At the DFT-PBEsol level, InBiO3 (R-3) (under 2 GPa pressure) shows a static dielectric constant of 25.3. In the lab, InBiO3 (Pnma) shows a static permittivity of 45 (film, impedance analyser). At the DFT-r2SCAN level, CsAgF2 (R-3m) shows a static dielectric constant of 4.0. At the r²SCAN+D3(BJ)-ATM level, K2HSeI (P21/m) shows a static dielectric constant of 5.2. At the DFT-r2SCAN level, SrGa4O7 (C2/c) (-0.75% uniaxial strain along [010]) shows a static dielectric constant of 9.4. At the DFT-PBEsol level, ScPO4 (P2/c) shows a static dielectric constant of 22.6. According to DFT-r2SCAN, Rb2PdH6 (Fm-3m) (-0.8% strain applied along the [110] axis) has a static dielectric constant of 5.3. At the DFT-PBEsol level, Li2BeSnTe4 (I-4) shows a static dielectric constant of 10.4. According to DFT-r2SCAN, MgO (P3m1) (shear strain of +1.2% between the [1-100] and [11-20] directions) has a static dielectric constant of 5.7. Experimentally, unstrained MgO (Fm-3m) has a static permittivity of 9.8 (bulk). According to DFT-r2SCAN, YInSbAsO8 (I-4m2) has a static dielectric constant of 17.9. According to DFT (LDA), SrCa2O3 (P-3m1) (under 12 GPa pressure) has a static dielectric constant of 13.5. According to DFT-r2SCAN, K4H2ClBr (P2/m) (under 2 GPa pressure) has a static dielectric constant of 5.2. According to DFT-PBEsol, Cu2CdHfSe2Te2 (Fmm2) (remark: doubtful) has a static dielectric constant of 13.7.